DFT results

| Crystal | Symmetry | Case | Method | Remark | Result | observed |
|---|---|---|---|---|---|---|
| NiAl₅ | R3̄c, no. 167 | - | EAM (force field) | - | incompressibility 103 GPa | - |
| RuRhAl2 | Fm-3m | - | r2SCAN | - | electronic DOS in a window of about ±0.2 eV centered on the Fermi energy 0.255 states/eV per atom; mean Fermi velocity ⟨vF⟩ 8.858 10⁵ m/s | - |
| VN | Fm3̄m, no. 225 | at 9 GPa | GFN1-xTB (tight binding) | - | incompressibility 184 GPa | VN (B1, Fm-3m): bulk modulus 268 GPa (film on MgO substrate, may not reflect bulk value) |
| Al2O3 | R3m | - | PBEsol | - | low-frequency dielectric constant 12.6 | Al2O3 (α, corundum, R-3c): static permittivity 9.8 |
| TaNbVN3 | P-6m2 | P-6m2 order with 14% unlike pairs | PBEsol | doubtful: it includes the strain energy of another functional's geometry | relative energy E_rel (reference: P3m1 ordering) -0.180 meV/atom | - |
| CePbIn₂O₆ | R32, no. 155 | - | PBE | - | calculated bandgap energy 0.64 eV | - |
| ordered Sn₁.₅Ge₀.₅SiN₄ | Imm2, no. 44 | - | PET-OMAD-S (machine-learned potential) | - | lowest optical phonon frequency at Γ (imaginary shown as negative) 127.6 cm-1 | - |
| SnZr2MoS8 | P3m1 | - | PBE+D3(BJ) | - | volume per atom 20.6 Å³/atom | - |
| ordered Mg₀.₅Cd₀.₅Te | P3m1, no. 156 | +1.5% biaxial strain in the (0001) plane | PBE+SOC | - | harmonic mean of the directional hole effective masses 0.234 m0 | - |
| ordered Zr₀.₂₅Ti₀.₇₅S₂ | Cmmm, no. 65 | - | r2SCAN+rVV10 | doubtful: the gap is so narrow that the bands may be crossed or inverted | calculated Eg^dir 0.134 eV | - |
| CoNi₂Cu₃ | Pmmm, no. 47 | - | SCAN | - | electronic DOS in a window of about ±0.2 eV centered on the Fermi energy 0.685 states/eV per atom; electron spin polarization in an energy window around EF -55.41 %; max. atomic spin moment ms 1.991 Bohr magnetons | - |
| HfTi4N5 | I4/m | -1.6% uniaxial strain along [100] | PET-OMat-S (machine-learned potential) | - | volume per atom 10.0 Å³/atom | - |
| CrPS4 | - | sheet | HSE06 | - | ionization potential (IP) 6.59 eV | - |
| HfCrN₂ | P3̄m1, no. 164 | - | PBE | - | electronic DOS in a window of about ±0.2 eV centered on the Fermi energy 0.304 states/eV per atom; mean Fermi velocity ⟨vF⟩ 3.872 10⁵ m/s; electron spin polarization in an energy window around EF 27.95 %; max. atomic spin moment ms 2.317 Bohr magnetons | - |
| Co₂AgCu₂ | R3̄m, no. 166 | - | PET-OMat-S (machine-learned potential) | - | incompressibility 142 GPa | - |
| NiAs-type SnCu | P63/mmc | -1.5% uniaxial strain along [0001] | PET-OMat-S (machine-learned potential) | - | volume per atom 19.3 Å³/atom | unstrained SnCu (P63/mmc): volume 19.33 Å³/atom (diffraction) |
| SnS₂ | Fd3̄m, no. 227 | - | PBEsol | - | lowest optical phonon frequency at Γ (imaginary shown as negative) 57.52 cm-1; ne − no 0.000 | SnS2 (CdI2 type, P-3m1): size of the birefringence 0.69 (single crystal, at 690 nm) |
| ordered SrHf₀.₅Ti₀.₅O₃ | Fm3̄m, no. 225 | +2.4% biaxial strain in the (001) plane | PBEsol | - | harmonic mean of the directional hole effective masses 1.226 m0; energy relative to the unstrained structure 16.36 meV/atom; ⟨σ∥⟩ (tension positive) 8.395 GPa | - |
| VPtSi | F-43m | - | LDA | - | net magnetization 0.32 μB/atom | - |
| LaTi₂BiO₆ | Cm, no. 8 | - | PBEsol | - | volume per atom 12.1 Å³/atom | - |
| ZrO₂ | P4₂/nmc, no. 137 | -4.5% biaxial strain in the (100) plane, other dimensions held | PBE | - | low-frequency dielectric constant 32.8 | unstrained ZrO2 (tetragonal, P42/nmc): static permittivity 26 (ceramic, 298 K, at 100 kHz) |
| ordered Ge₀.₅Si₀.₅C | P4̄m2, no. 115 | -2.25% biaxial strain in the (001) plane, other dimensions held | GW (G0W0 from LDA) | - | calculated Eg^dir 2.779 eV | - |
| SnSSe | P3m1, no. 156 | - | PBE+D3(BJ) | - | incompressibility 34 GPa | - |
| L11 NiCu | - | -1% biaxial strain in the (0001) plane | PET-OMat-S (machine-learned potential) | - | energy relative to the unstrained structure 2.751 meV/atom; ⟨σ∥⟩ (tension positive) -4.054 GPa | - |